Computed values

1. C8H8Cl2N4Pd (P-1): HSE06 computed band gap 3.65 eV
2. AgLaSrTe3 (Cmcm): HSE06 computed band gap 1.55 eV
3. Tc2Rb5O6 (C2/c): r2SCAN computed band gap 0.40 eV
4. Ca3Bi2 (calcium bismuthide) (P-3m1): HSE06 computed band gap 1.01 eV
5. YEuSi4N7 (P63mc): HSE06 computed band gap 2.78 eV
6. Mn3TeO6 (R-3): HSE06 computed band gap 2.51 eV; vs lab value: band gap = 2.6 eV (powder, UV-vis diffuse reflectance)
7. NbO2Br (niobium dioxide bromide) (Pnma): HSE06 computed band gap 2.72 eV
8. NiV2O6 (nickel metavanadate) (C2/m): HSE06 computed band gap 3.67 eV
9. AuLa2S4 (P21/c): HSE06 computed band gap 2.50 eV
10. PuBaO4 (Pbcm): HSE06 computed band gap 2.49 eV
11. Cm(CN2)F (Cmcm): HSE06 computed band gap 4.10 eV
12. LiCl2F8 (C2/c): HSE06 computed band gap 0.00 eV
13. Rb2MnSO4F3 (P21/c): HSE06 computed band gap 3.60 eV
14. Sc2Te3 (scandium(III) telluride) (C2/m): HSE06 computed band gap 0.56 eV
15. Cs2SrCd2O4 (C2/m): HSE06 computed band gap 2.81 eV
16. NiZr2S4 (Cm): HSE06 computed band gap 0.75 eV